Calculated properties

- Si3GeC2 (space group Cc), (010) surface, 5.0 Å film: rSCAN work function φ 5.29 eV
- NbS2 (space group I41/amd), (001) surface, 7.2 Å film: RPBE work function φ 4.90 eV
- yttrium monochloride (YCl), 2D sheet: DFT (r2SCAN) work function φ 4.61 eV
- B20 nickel monosilicide(001), 6.8 Å film: PW91 work function φ 4.52 eV [measured: NiSi (Pnma): work function 4.84 eV]
- FeB-type zirconium monosilicide(010), 5.7 Å film: DFT (PBE) work function φ 3.74 eV
- AlBP₂(010) (space group Cm), 8.3 Å film: WC work function φ 5.04 eV
- IrSi (space group P213), (001) surface, 7.1 Å film: hybrid DFT (HSE06) (remark: doubtful: the step to a band edge, which was taken from another method's bands, may not hold here) work function φ 4.81 eV [measured: IrSi (Pnma): work function 5.08 eV (photoemission in UHV)]
- indium (In), slab cut parallel to the (001) plane, about 7 Å thick, with Ni for the outermost In: DFT (PBEsol) work function φ 4.15 eV
- Sc₂TaNbN₄(11-20) (space group P-6m2), 4.6 Å film: DFT (PBEsol) work function φ 2.91 eV
- SnBiSbTe₄ (space group R3m), 2D sheet, 2 layers: DFT (LDA) (remark: doubtful) work function φ 4.54 eV
- zirconia (ZrO₂), slab cut parallel to the (100) plane, about 7 Å thick, with Se for the outermost O: DFT (r2SCAN) (remark: doubtful) work function φ 4.18 eV
- AuIn2 (space group Fm-3m), (111) surface, 7.5 Å film: PBE+D3(BJ) work function φ 3.94 eV
- Si2CGe (space group Pmn21), (100) surface, 5.0 Å film: DFT (PBEsol) work function φ 4.82 eV
- Nb₂S₅(010) (space group Pmmn), 15.1 Å film: DFT (PBE) work function φ 5.35 eV
- titanium monosilicide (TiSi), slab cut parallel to the (010) plane, about 8 Å thick, with Nb for the outermost Ti: PW91 work function φ 3.85 eV
- AlCu(11-20) (space group P-6m2), 8.3 Å film: DFT (PBEsol) work function φ 4.18 eV
- L10 CoNi(110) (space group P4/mmm), 5.1 Å film: DFT (LDA) work function φ 4.96 eV
- In₃TeSeS(11-20) (space group P3m1), 8.3 Å film: DFT (PBEsol) work function φ 4.33 eV
- vanadium diselenide (VSe₂), Sb-for-vanadium substitution (Sb_V) in a sheet, under +1.6% of biaxial strain in its plane, 1 in 12: DFT (r2SCAN) (remark: not the ground state; doubtful) work function φ 5.20 eV
- palladium diselenide (PdSe₂) (space group Pa-3), (001) slab, 9.4 Å film: DFT (LDA) work function φ 5.02 eV [measured: PdSe2 (puckered pentagonal layered, Pbca): work function 4.88 eV (film, 20 layers, Kelvin probe force microscopy)]
- C40 tantalum disilicide(0001), 11.0 Å film: DFT (PBE) work function φ 4.19 eV [measured: TaSi2 (P6222): work function 4.71 eV (298 K)]
- Hf₄ZrS₁₀, As-for-S substitution (AsS) (site 3 of 3) in a sheet, 10% As: DFT (PBE) (remark: doubtful) work function φ 6.16 eV
- MoReS₄ (space group C2/m), 2D sheet, 1 layer: PBE+D3(BJ) work function φ 4.50 eV
- CrB-type YGe (space group Cmcm), (110) surface, 12.0 Å film: DFT (r2SCAN) work function φ 2.38 eV
- TaVC₂(110) (space group P4/mmm), 10.8 Å film: DFT (LDA) work function φ 4.22 eV
- hcp manganese(0001) (space group P6₃/mmc), 8.0 Å film: DFT (r2SCAN) (remark: doubtful) work function φ 5.11 eV [measured: Mn (I-43m): work function 3.95 eV]
- tricobalt tetraselenide (Co₃Se₄) (space group C2/m), (001) slab, 15.8 Å film: rSCAN (remark: doubtful) work function φ 5.14 eV
- CSi₂(11-20) (space group P3m1), 9.6 Å film: DFT (LDA) work function φ 4.55 eV
- B20 AuBe(001), 9.3 Å film: PBE+SOC work function φ 4.76 eV
- RuCuAl₄(100) (space group I422), 8.9 Å film: DFT (PBEsol) work function φ 4.34 eV
- TaNbC₂(110) (space group P4/mmm), 8.9 Å film: DFT (r2SCAN) work function φ 3.41 eV
- Cd (space group Fm-3m), (111) surface, 7.6 Å film: PW91 work function φ 4.09 eV [measured: Cd (phase not stated): work function 4.08 eV (average of widely scattered measurements)]